Computed values

HISS predicts that NaLiSe$_2$ (P$\bar{6}$m2) (remark: doubtful) has a theoretical band gap of 0.9 eV. PBEsol+SOC gives Pd2AuZn3 (P4/mmm) (at 2.5 GPa) a theoretical band gap of 0.0 eV. DFT (LDA) predicts that SrYAl$_4$ (F$\bar{4}$3m) has a theoretical band gap of 0.0 eV. DFT-HSE06 predicts that Ga$_4$P$_3$N (P6$_3$mc) has a theoretical band gap of 1.3 eV. HSE06+D3(BJ) predicts that wurtzite beryllium selenide (P6$_3$mc) has a theoretical band gap of 4.1 eV. Experimentally, BeSe (F-43m) has a band gap of 4.0 eV. DFT-HSE06 gives Ti$_3$Te$_2$Se (R32) a theoretical band gap of 0.0 eV. DFT-HSE06 gives Cr$_3$N (P6$_3$22) (-1.5% equibiaxial strain in (0001)) a theoretical band gap of 0.0 eV. r2SCAN+rVV10 gives pyrite-type magnesium peroxide a theoretical band gap of 4.6 eV. Experimentally, MgO2 (Pa-3) has an optical gap of 4.41 eV (nanostructure, UV-Vis absorption).